Calculated properties

At the MACE-MPA-0 (machine-learned potential) level, MnFe7B4 (Cmm2) (-1.2% biaxial strain in the (001) plane) shows a volume of 8.8 Å³/atom.
At the DFT (PBE) level, PtPd2NiGe4 (Pm) (-0.75% biaxial strain in the (001) plane) shows a volume of 15.9 Å³/atom.
According to r²SCAN+rVV10, PtTe2 (P-3m1) has a volume of 25.1 Å³/atom. When it is measured, the volume is 24.43 Å³/atom (diffraction).
According to DFT (r2SCAN), cubic TaGe (Fm-3m) has a volume of 18.0 Å³/atom.
At the MACE-MPA-0 (machine-learned potential) level, CdZnIn4O8 (F-43m) (+0.75% uniaxial strain along [001]) shows a volume of 13.9 Å³/atom.
At the DFT (PBEsol) level, rock-salt SrS (at 1.5 GPa) shows a volume of 25.9 Å³/atom. In the lab, SrS (Fm-3m) at ambient pressure shows a volume of 27.26 Å³/atom (diffraction).
At the CHGNet 0.3.0 (machine-learned potential) level, tetragonal SrCaHf$_{2}$O$_{6}$ (P4/mmm) (at 3 GPa) shows a volume of 13.8 Å³/atom.
At the DFT (PBE) level, tetragonal Cu$_{2}$MnTiS$_{4}$ (I-42m) (remark: not the ground state) shows a volume of 19.8 Å³/atom.